According to GGA-PBEsol, sodium gold telluride (Na₃AuTe₂) [I4₁32, No. 214] has a m_e* of 0.25 m0. According to HSE, Pb4GaNbO8 [Cmmm] (at 2 GPa) has a volume per atom of 14.1 Å^3/atom. According to r²SCAN, K2LaNb5O15 [P4/mbm] (-3.6% biaxial strain in the (001) plane, other dimensions held) has a hole effective mass (harmonic mean over directions) of 2.401 m0, a total energy per atom referenced to zero strain of 45.11 meV/atom and a mean biaxial stress (tension positive) of -15.66 GPa. According to WC, Mg₂SiTe₄ [I-42m, No. 121] (remark: doubtful) has a hole effective mass (harmonic mean over directions) of 0.776 m0. At the PET-OMat-S (machine-learned potential) level, barium lanthanum manganese sulfide (BaLaMn₂S₅) [P4/mmm, No. 123] (at 8 GPa) shows a volume per atom of 18.8 Å^3/atom. According to r²SCAN, SrPb₃ intermetallic [Pm-3m, No. 221] (remark: doubtful) has a DOS near E_F (about ±0.2 eV) of 0.467 states/eV per atom and a mean Fermi speed of 4.690 10⁵ m/s. According to r2SCAN+D3(BJ), SiH4 [C2/c] (at 2 GPa) (remark: doubtful: two programs disagree under rev-vdW-DF2) has a volume per atom of 9.8 Å^3/atom. According to PBEsol+D3(BJ), ordered Ga₀.₂Al₀.₈N [I-4, No. 82] (+1% uniaxial strain along [110]) has a volume per atom of 10.6 Å^3/atom. According to r²SCAN, ordered HgS₀.₂₅Te₀.₇₅ [P3m1, No. 156] has a softest optical mode frequency at q = 0 (negative if unstable) of 14.03 cm^-1. At the HSE level, ordered Mg₀.₅Cd₀.₅Se [I-42d, No. 122] shows a computed band gap of 2.50 eV. According to BEEF-vdW, ordered Ti₃Co₂Si₁.₅Ge₁.₅ [Amm2, No. 38] (remark: doubtful: it includes the strain energy of another functional's geometry) has a formation energy of -0.61 eV atom⁻¹. According to WC, VAu₆Ni intermetallic [P4/mmm, No. 123] has a DOS near E_F (about ±0.4 eV) of 1.027 states/eV per atom and a maximum local spin moment of 2.591 μ_B. According to HSE, Pb₂GeCdTe₄ [Cmmm, No. 65] has a computed band gap of 0.00 eV. At the GGA-PBEsol level, Ti₄GaSn intermetallic [P-6m2, No. 187] shows a reflectance at 589 nm of 57.20 %, an index of refraction at 589 nm of 3.396, a 589 nm extinction coefficient of 3.523, an index of refraction at 193 nm of 1.781 and a 193 nm extinction coefficient of 2.470. According to r²SCAN, IrMo7 [Fm-3m] has a D_calc of 11.51 g/cm3, a nearest-neighbor distance averaged over all atoms of 2.803 Å, a lattice parameter along the a axis of 7.929 Å and an average distance from the Mo site to its 12 nearest neighbors of 2.803 Å. At the rev-vdW-DF2 level, InSeF [C2/m, No. 12] shows a K_0 of 27 GPa. According to r²SCAN, Co₂Ni₂AgAl₅ intermetallic [P2/m, No. 10] (at 4 GPa) has a DOS near E_F (about ±0.2 eV) of 0.458 states/eV per atom. At the r²SCAN level, copper nickel oxide (CuNiO₂) [Pmmm, No. 47] (-1% uniaxial strain along [010]) shows a lattice parameter along the a axis of 2.803 Å, a length of lattice vector b of 2.842 Å, a unit-cell edge length c of 15.23 Å, a D_calc of 6.335 g/cm3, a nearest-neighbor distance averaged over all atoms of 1.890 Å and a d_min(Ni–first shell) of 1.865 Å. According to HSE, CrMnRh4Al2 [P4/mmm] has a magnetization M of 0.94 μ_B/atom. According to HSE, cadmium magnesium telluride (Cd₅Mg₂Te₇) [R3m, No. 160] (-2.4% uniaxial strain along [0001]) has a computed band gap of 1.81 eV. At the GGA-PBEsol level, titanium cobalt silicide (TiCoSi) [Pnma, No. 62] (at 4 GPa) shows a computed band gap of 0.00 eV. According to r²SCAN, CaSeO₃ [P2₁/c, No. 14] (+0.75% biaxial strain in the (010) plane) (remark: doubtful) has a hole effective mass (harmonic mean over directions) of 3.642 m0. According to r2SCAN+D3(BJ), Cl [Pbca, No. 61] (at 4 GPa) has a volume per atom of 22.0 Å^3/atom. Experiment gives Cl (Cmce) at ambient pressure a volume of 28.86 Å³/atom (113 K, diffraction). At the PET-OMat-S (machine-learned potential) level, Ni₂Ru₇ intermetallic [Immm, No. 71] shows a volume per atom of 13.2 Å^3/atom. According to MVS, CuNpSbO [P4/nmm, No. 129] has a magnetization M of 0.84 μ_B/atom. At the DFT-LDA level, Ag₁₃In₃ intermetallic [Amm2, No. 38] (-1% uniaxial strain along [100]) shows a DOS near E_F (about ±0.4 eV) of 0.297 states/eV per atom. At the r2SCAN+D3(BJ) level, C10H8N2 [P21/c] (+3% uniaxial strain along [001], other dimensions held) (remark: doubtful) shows a hole effective mass (harmonic mean over directions) of 3.754 m0. According to PET-OMat-S (machine-learned potential), Rb₂GeBr₃Cl₂I [Cm, No. 8] has a formation energy of -1.28 eV atom⁻¹. According to rigid-ion Morse (force field), Zr3TiO8 [P-43m] has a volume per atom of 11.1 Å^3/atom. According to r²SCAN, Fe5Al2C3 [R-3m] has a computed band gap of 0.00 eV. According to r²SCAN, Ga₄CdP₄Se [R3m, No. 160] has a computed band gap of 1.67 eV. According to DFT-LDA, Ge₂N₂O [Cmc2₁, No. 36] (+2.25% shear strain between [100] and [010]) (remark: doubtful) has a hole effective mass (harmonic mean over directions) of 1.493 m0.